At the WC level, MgSiPAs (space group I212121) shows a volume of 22.0 Å³/atom.
According to PET-OMat-S (machine-learned potential), the Y-Pd-Cu-Ga compound YPd2CuGa2 (space group P-3m1) has an elastic constant C44 of 13.06 GPa, a Poisson's ratio (Hill average) of 0.433, a longitudinal speed of sound in a polycrystal of 3.833 km/s, a transverse speed of sound in a polycrystal of 1.319 km/s and an elastic Debye temperature of 172.1 K.
According to PET-OMat-S (machine-learned potential), scandium palladium fluoride (ScPdF6) (space group P-1) has a lowest optical phonon at the zone centre (negative if imaginary) of 93.91 cm⁻¹.
At the SCAN+rVV10 level, AlN (space group Fm-3m) (+2.4% biaxial strain in the (001) plane) shows a volume of 8.4 Å³/atom. When unstrained AlN (P63mc) is measured, the volume is 10.43 Å³/atom (diffraction).
According to DFT (LDA), CsNaCdSnS4 (space group I-4) has a hole mass (harmonic mean over directions) of 0.855 m_e.
At the PET-MAD-S 1.6 (machine-learned potential) level, gallium vanadium oxide (GaVO4) (space group I-4) shows a volume of 19.3 Å³/atom.
According to PET-MAD-S 1.6 (machine-learned potential), Y2AgAl7 (space group P-4m2) has a formation energy of -0.32 eV/atom.
According to PET-MAD-S 1.6 (machine-learned potential), CsScTe2 (space group P63/mmc) has a lowest optical phonon at the zone centre (negative if imaginary) of 32.46 cm⁻¹, a mean lattice thermal conductivity at 300 K of 2.219 W/(m K), a lattice thermal conductivity across the c axis at 300 K of 2.521 W/(m K), a lattice thermal conductivity along the c axis at 300 K of 1.615 W/(m K) and a mean lattice thermal conductivity at 300 K with a single isotope of each element of 2.236 W/(m K).